Computed values

According to r2SCAN, AgSnGeS4 (Imma, No. 74) has a magnitude of e²qQ/h at the Ge site of 7.90 MHz and a highest-frequency Ge NQR line of 1.26 MHz.
According to r2SCAN, Cs2Pt(IO3)6 (R-3, No. 148) has a d_NN(I–O) of 1.79 Å, a d_NN(Pt–O) of 2.00 Å and a d_NN(Cs–O) of 3.07 Å.
At the r²SCAN+rVV10 level, Hg2TeI (Ima2, No. 46) shows a d_NN(Hg–Te) of 2.71 Å and a d_NN(Hg–I) of 3.27 Å.
According to r2SCAN, Hf2BTe (R-3m, No. 166) has a N(E_F) of 0.39 per eV per atom.
At the r2SCAN level, Sc5SbSe4 (Immm) shows a 450 nm reflectance of 25 %, a 550 nm reflectance of 21 %, a 633 nm reflectance of 25 % and a 650 nm reflectance of 27 %.
According to HSE06, Na2BiAtO6 (P21/c, No. 14) has a calculated E_g^dir of 1.73 eV, a calculated band gap including spin-orbit coupling of 0.74 eV and a calculated E_g^dir (with SOC) of 1.50 eV.
According to r2SCAN, CsLiRuF6 (P312, No. 149) has an in-plane (ab) hole effective mass of 44 mₑ.
At the r²SCAN+rVV10 level, ZrRuI6 (P31m, No. 157) shows an enthalpy of formation of -0.7 eV atom⁻¹.
According to r²SCAN+rVV10, CsTaVS5 (P-1, No. 2) has a mean Bader effective charge Q_B of Cs of 0.84 e, a mean Bader effective charge Q_B of Ta of 2.18 e, a mean Bader effective charge Q_B of V of 1.56 e and a mean Bader effective charge Q_B of S of -0.92 e.
According to r²SCAN+rVV10, BaSiSe3 (C2/m, No. 12) has a second-order elastic constant C46 of 2.8 GPa.
At the r²SCAN+rVV10 level, NaCl-type PuSb shows a B_0 of 56 GPa. In experiments on it, the bulk modulus is 68 GPa.
According to HSE06, RaSr2MgSi2O8 (P-3m1) has a calculated bandgap of 6.4 eV.
At the r²SCAN+U level, NiP2O6 (C2/c, No. 15) shows a VB1–VB2 splitting in the spin channel of the VBM of 0.03 eV.
According to r2SCAN, BePuO4(OH) (C2/c, No. 15) has a magnetic moment of 0.0 μ_B/atom.
According to HSE06, BaSeS3 (Pnma, No. 62) has a calculated E_g^dir of 2.43 eV and a calculated band gap including spin-orbit coupling of 2.30 eV.
At the r2SCAN level, Ni3Ga2Al (P-3m1, No. 164) shows a 450 nm reflectance of 46 %, a 550 nm reflectance of 38 %, a 633 nm reflectance of 34 % and a 650 nm reflectance of 35 %.
At the r²SCAN+rVV10 level, K3GdCl6 (R-3) shows an E_above_hull of 48 meV atom⁻¹, a cohesive energy of 3.95 eV atom⁻¹ and a crystallographic density D_x of 2.51 g/cm³.
According to r²SCAN+rVV10, CsNbSBr4 (C2, No. 5) has an enthalpy of formation of -1.4 eV atom⁻¹.
At the r2SCAN level, Ta6Mo5Pt (Immm, No. 71) shows an unscreened Drude plasma energy of 4.54 eV, a lowest principal unscreened plasma frequency of 4.31 eV, a lowest plasmon energy of 15.04 eV, a LSPR quality factor −ε′/ε″ (λ = 633 nm) of 0.06, an absorptance averaged over the solar spectrum in the opaque limit of 37 % and a light transmittance τ_v of a 10 nm layer of 16 %.
According to r²SCAN+rVV10, C16H14IN5 (P21) has a mean Bader effective charge Q_B of C of 0.11 e, a mean Bader effective charge Q_B of H of 0.09 e, a mean Bader effective charge Q_B of N of -0.63 e and a mean Bader effective charge Q_B of I of 0.09 e.
According to r²SCAN+U shifted to the HSE06 gap, ZnCo3Fe8O16 (P-4m2, No. 115) has a calculated optical absorption onset relative to E_g of 1.13 eV, an energy at which direct absorption first reaches 10 per micrometre of 3.35 eV, a direct absorption coefficient at 589 nm of 0.00 per μm and a photovoltaic efficiency limit of a 0.5 μm film from direct optical transitions of 4.8 %.
At the r2SCAN level, SrAuZn (Pnma, No. 62) shows an unscreened Drude plasma energy of 4.56 eV, a lowest principal unscreened plasma frequency of 3.35 eV, a lowest plasmon energy of 8.36 eV, a LSPR quality factor −ε′/ε″ (λ = 633 nm) of 0.14, an absorptance averaged over the solar spectrum in the opaque limit of 36 % and a light transmittance τ_v of a 10 nm layer of 28 %.
According to r2SCAN, Na2LiGaP2 (Ibam, No. 72) has an electron effective mass along b of 0.51 mₑ, a m_e* along a of 0.54 mₑ and a c-axis electron effective mass of 2.0 mₑ.
According to r2SCAN, RhPt2Cu (I4/mmm) has a saturation magnetisation μ_0M_s of 0.082 T and a spin polarization ratio at the Fermi level of 25 %.
According to r2SCAN, InAs3O9 (Cc, No. 9) has an E_above_hull of 22 meV atom⁻¹, a cohesive energy of 4.18 eV atom⁻¹ and a crystallographic density D_x of 4.20 g/cm³.
According to r²SCAN+SOC, Mn3AuN (Pm-3m, No. 221) has an orbital contribution to the Mn magnetic moment with spins oriented along the a axis of 0.007 Bohr magnetons, an orbital contribution to the Au magnetic moment with spins oriented along the a axis of 0.075 Bohr magnetons and an orbital contribution to the N magnetic moment with spins oriented along the a axis of -0.003 Bohr magnetons.
At the r²SCAN+U level, Sr2CrAmO6 (P21/c, No. 14) shows a hole effective density of states (Nv) at 300 K of 2.3e+20 per cm³, a VB1–VB2 splitting in the spin channel of the VBM of 0.00 eV and an energy separation between the spin-up and spin-down valence-band maxima of 1.31 eV.
According to r2SCAN, CaPtSn2 (Cmcm, No. 63) has a 450 nm reflectance of 53 %, a 550 nm reflectance of 53 %, a 633 nm reflectance of 50 % and a 650 nm reflectance of 49 %.
At the r²SCAN+U level, V2OF5 (P1, No. 1) shows a saturation magnetisation μ_0M_s of 0.12 T.
At the r2SCAN level, Mg5Pt2Ga5 (C2/m, No. 12) shows an optical dielectric constant (real part, 633 nm) of -14 and a dielectric loss factor ε″ at 633 nm wavelength of 22.
At the r²SCAN+rVV10 level, RbNa5P2 (Immm) shows an energy separation between the two highest valence bands of 0.00 eV.
According to r²SCAN+U+rVV10, kambaldaite (NaNi4(CO3)3(OH)3·3H2O) has a Pugh's ductility index (B/G) of 1.83, a longitudinal wave speed c_L of 6.11 km s⁻¹, a transverse sound velocity of 3.43 km s⁻¹, an average elastic wave velocity v_m of 3.82 km s⁻¹, a Debye temperature of 554 K and a lower limit of lattice thermal conductivity of 1.7 W/(m·K).